DFT-PBEsol run on Sb5Se8(001) surface (F-43m), 5.8 Å film finished: surface energy σ = 0.1 J/m^2
HISS run on Ca2AgAl7 (P4mm), neutral missing aluminum atom (site 4 of 5), 40-atom cell finished: density of states within about 0.4 eV of the Fermi energy = 0.226 states/eV per atom
DFT (r2SCAN) run on copper cobalt germanium sulfide (I-42m), zinc replacing copper, 1 in 8 (remark: not the ground state) finished: theoretical widest band gap in the vicinity of the Fermi level = 0.258 eV, theoretical energy gap between occupied and unoccupied states = 0.000 eV
r²SCAN+rVV10 run on InSb5Se4Te5 (Cm), atomically thin sheet, 2 layers (remark: doubtful) finished: electron affinity = 4.4 eV
DFT (r2SCAN) run on MnP-type tungsten phosphide (Pnma), indium replacing tungsten, 1 in 16 finished: cell parameter a = 5.790 Å, cell parameter along the b axis = 3.293 Å, unit cell dimension c = 6.220 Å, mean dopant-site bond length (CN = 6) = 2.623 Å, ΔV_atom/V_atom = 1.975 %
HISS run on CaPtGe(001) surface (P2_1/c), 3.5 Å film finished: density of states within about 0.2 eV of the Fermi energy = 0.237 states/eV per atom
DFT (r2SCAN) run on NbPt6Sn (P4/mmm) finished: cell parameter a = 3.992 Å, unit cell dimension c = 8.052 Å
DFT-PBEsol run on YCuSTe (P2_1/c) finished: volume per atom = 21 Å³/atom
hybrid DFT (HSE06) run on SrAg4In8 (C2/m), neutral missing indium atom (14-fold site), 26-atom cell, from the pure elements (remark: doubtful: it includes the strain energy of another functional's geometry) finished: defect formation enthalpy ΔHf = 0.5 eV
SevenNet-l3i5 (machine-learned potential) run on TaNi2Te3, palladium replacing nickel (9-fold site) in a sheet, 1 in 12 finished: energy of substitution = 0.1 eV
hybrid DFT (HSE06) run on MgCu3Zn2(10-10) surface (P6_3/mmc), 10.8 Å film finished: workfunction = 4.1 eV
PET-OMAD-S+D3(BJ) (machine-learned potential) run on ZrIBr2 (Amm2), tellurium replacing iodine, 1 in 8 finished: energy of substitution = 1.0 eV
hybrid DFT (HSE06) run on SrBiO2Br (P21/m), (010) surface, 10.6 Å film finished: ionization potential (IP) = 5.9 eV
DFT-PBEsol run on HfZrNbVN4 (P1) finished: density of states within about 0.4 eV of the Fermi energy = 0.312 states/eV per atom, formation energy referenced to the Cm phases of Hf2NbVN4 and Zr2NbVN4 = 0.191 meV atom⁻¹
DFT (r2SCAN) run on silver antimony telluride(110) surface (Fd-3m), 12.0 Å film finished: surface energy σ = 0.3 J/m^2
DFT-PBEsol run on Sc2Zn3Si (Fmmm) finished: density of states within about 0.4 eV of the Fermi energy = 0.551 states/eV per atom
rev-vdW-DF2 run on ordered W0.75Mo0.25S0.5SeTe0.5 (P3m1), arsenic replacing selenium (site 3 of 4), 1 in 12 finished: energy of substitution = 1.4 eV
DFT (r2SCAN) run on Sc3Ir2In3(10-10) surface (P-62m), 19.2 Å film finished: workfunction = 3.5 eV
DFT-PBEsol run on Y7Pt2Se2 (Imm2) finished: volume per atom = 25 Å³/atom
vdW-DF2 run on MoAl12 (Im-3), tungsten replacing molybdenum, 1 in 4 (remark: doubtful: it includes the strain energy of another functional's geometry) finished: energy of substitution = 0.5 eV
hybrid DFT (HSE06) run on PNO (P3_2), carbon replacing nitrogen, 16.7% C finished: cell parameter a = 4.797 Å, unit cell dimension c = 5.257 Å, mean dopant-site bond length (CN = 2) = 1.674 Å, ΔV_atom/V_atom = 1.977 %
DFT (r2SCAN) run on V3B2 (P4/mbm), germanium replacing vanadium (12-fold site), 1 in 18 finished: cell parameter a = 5.699 Å, unit cell dimension c = 3.013 Å, mean dopant-site bond length (CN = 12) = 2.528 Å, ΔV_atom/V_atom = 0.173 %
DFT (r2SCAN) run on In4P3Sb (Pmm2), neutral In-on-Sb antisite, 32-atom cell finished: theoretical energy gap between occupied and unoccupied states = 0.065 eV
PET-OMat-S+D3(BJ) (machine-learned potential) run on calcium fluoride (P4_2/mnm) finished: volume per atom = 16 Å³/atom; vs expt.: CaF2 (Fm-3m): volume 13.59 Å³/atom (diffraction)